- BaCaPt2O6 (Amm2): HSE06 average volume per atom 12.5 Å³ per atom
- SrAlGaB₂O₇ (#146), +1.5% (0001) biaxial strain: MACE-MPA-0 (machine-learned potential) average volume per atom 15.0 Å³ per atom
- NiRe₂O₈ (#164): rVV10 average volume per atom 15.5 Å³ per atom
- ordered Zn₀.₅Hg₀.₅S₀.₂₅Se₀.₅Te₀.₂₅ (#25): PBEsol+U average volume per atom 25.4 Å³ per atom
- W₂V₂CN₃ (#6): PET-MAD-S 1.6 (machine-learned potential) average volume per atom 9.5 Å³ per atom
- Y₂PtAg (#38): PET-OMat-S (machine-learned potential) average volume per atom 23.5 Å³ per atom
- CaNb2O6 (C2/m), -1% biaxial strain in the (001) plane: PBEsol average volume per atom 13.5 Å³ per atom [lab value: unstrained CaNb2O6 (Pbcn): volume 12.41 Å³/atom (diffraction)]
- Hf₂RuZn (#123): HSE06 average volume per atom 17.5 Å³ per atom
- In₃TeIS (#156): SevenNet-l3i5 (machine-learned potential) average volume per atom 31.4 Å³ per atom
- K₂MgGeS₄ (#121): TM average volume per atom 22.9 Å³ per atom
- Mg₂Hg₄Se₅Te (#156): PET-OMat-S (machine-learned potential) average volume per atom 30.5 Å³ per atom
- Sr₂AlO₃H (#107), pressurized to 12 GPa: r2SCAN average volume per atom 11.8 Å³ per atom
- CuPtAg₄ (#12): EAM (force field) average volume per atom 15.5 Å³ per atom
- Cu₂MgSnSSe₃ (#8): MACE-MPA-0 (machine-learned potential) average volume per atom 23.7 Å³ per atom
- ZrAgGa2 (P4/mmm), at 1.5 GPa: PBEsol average volume per atom 16.9 Å³ per atom
- TiRh₅ (#65), ε_[001] = +2%, uniaxial: HSE06 average volume per atom 13.8 Å³ per atom
- NbW (#65): r2SCAN+D3(BJ) average volume per atom 16.5 Å³ per atom
- TiRhIr₂Al₈ (#123): PET-OMat-S (machine-learned potential) average volume per atom 17.9 Å³ per atom
- ordered Cd₀.₇₅Zn₀.₂₅Se₀.₇₅Te₀.₂₅ (#156): Stillinger-Weber (force field) average volume per atom 27.9 Å³ per atom
- LaAlSeS (Pm): HSE06 average volume per atom 23.6 Å³ per atom
- PtIn₂ (#225), +2.4% (111) biaxial strain: HSE06 average volume per atom 22.4 Å³ per atom [lab value: unstrained PtIn2 (Fm-3m): volume 21.48 Å³/atom (diffraction)]
- BaBi₂O₆ (#162): LDA average volume per atom 17.0 Å³ per atom
- Ga₃AlBN₅ (#160): PET-MAD-S 1.6 (machine-learned potential) average volume per atom 10.1 Å³ per atom
- ZrNi₄Zn (#216): MACE-MPA-0 (machine-learned potential) average volume per atom 13.1 Å³ per atom